Simulation summary

* GaAlN2 (space group P4/nmm), +0.8% biaxial strain in the (001) plane: DFT (LDA) calculated energy gap 1.76 eV
* MgCu2SiO4 (space group No. 12): DFT-r2SCAN lowest zone-center optical phonon frequency (negative if imaginary) 115.7 1/cm, relative permittivity εr (electronic contribution, averaged over directions) 5.249, direction-averaged n(0) 2.291
* V3ScO6 (space group No. 146): DFT-PBEsol density of states within about 0.2 eV of the Fermi energy 0.654 states/eV per atom, spin polarization around the Fermi energy 95.38 %, largest single-site spin moment (m_max) 1.602 Bohr magnetons
* NaH2N (space group No. 113): r2SCAN+D3(BJ) lowest zone-center optical phonon frequency (negative if imaginary) 144.7 1/cm
* MgZnSSe (space group Pmm2), -1% biaxial strain in the (001) plane: DFT-PBEsol atomic volume 22.3 Å³ per atom
* Mg3HgTe3Se (space group No. 6): DFT-r2SCAN (remark: doubtful) relative permittivity εr (electronic contribution, averaged over directions) 6.213, direction-averaged n(0) 2.493
* Nb5TaN10 (space group No. 8): DFT-PBEsol (remark: doubtful) relative permittivity εr (electronic contribution, averaged over directions) 13.07, direction-averaged n(0) 3.615
* K5RbP2 (space group No. 156), under biaxial strain of +1.5% in the (0001) plane: PET-OMat-S+D3(BJ) (machine-learned potential) (remark: without LO-TO splitting) top zone-centre optical mode 174 1/cm
* FePtIrTi (space group No. 47): DFT-r2SCAN (remark: doubtful) magnetic moment 0.67 μB per atom
* AcCsS2 (space group No. 194): DFT (LDA) electron effective mass 0.54 m0
* Ti4C2GeSn (space group No. 187): DFT-PBEsol atomic volume 13.8 Å³ per atom
* PdTa5 (space group No. 65): DFT-HSE06 calculated energy gap 0.00 eV
* PtSn2S3Se3 (space group No. 156), -2.4% [0001] uniaxial strain: HSE06+D3(BJ) calculated Eg (direct) 1.951 eV, energy relative to the unstrained structure 1.441 meV per atom, axial stress under uniaxial loading (tensile positive) -0.847 GPa
* Rh3Nb (space group No. 221), +3% biaxial (110) strain at constant perpendicular cell length: HSE12 (remark: without LO-TO splitting) top zone-centre optical mode 231 1/cm
* RuNb4 (space group No. 87): DFT-PBEsol elastic stiffness constant C33 345.0 GPa, elastic stiffness constant C44 60.81 GPa, Voigt-Reuss-Hill Poisson ratio ν_VRH 0.340, polycrystalline P-wave velocity 5.759 km/s, transverse sound velocity vt of the polycrystalline aggregate 2.835 km/s, Debye temperature (elastic) 371.5 K [experiment: Nb0.8Ru0.2 (alloy, Im-3m): Debye temperature = 330 K]
* TiPbSc2O6 (space group No. 146), under biaxial strain of +3.6% in the (0001) plane: DFT-HSE06 calculated Eg (direct) 3.867 eV
* 2H-MoTe2 (space group P63/mmc): RS-DDH calculated Eg (direct) 1.280 eV [experiment: smallest direct gap = 1.06 eV (roughly, as the A exciton's energy, at an unstated temperature, by spectroscopic ellipsometry, on exfoliated multilayer flakes)]
* NbRu2In (space group Fm-3m): DFT-r2SCAN density of states within about 0.2 eV of the Fermi energy 0.078 states/eV per atom
* Ni2RhTa (space group No. 139): DFT-r2SCAN average vF 2.200 10⁵ m/s
* AuC2N3 (space group No. 63), under biaxial strain of +1.2% in the (001) plane: evGW@r2SCAN calculated energy gap 4.83 eV
* GeBiTe3 (space group R-3): rVV10 atomic volume 34.8 Å³ per atom
* WPbO4 (space group No. 63): DFT-PBEsol (remark: doubtful) electron effective mass 0.57 m0
* Cd2TlBO3BrCl (space group No. 146): DFT-PBEsol electron effective mass 0.83 m0
* PbPdF6 (space group No. 148), under biaxial strain of -1% in the (0001) plane: HSE12s+SOC (remark: doubtful: it relaxed to a cell whose proportions differ from the given one's by over 8%) lowest zone-center optical phonon frequency (negative if imaginary) 42.22 1/cm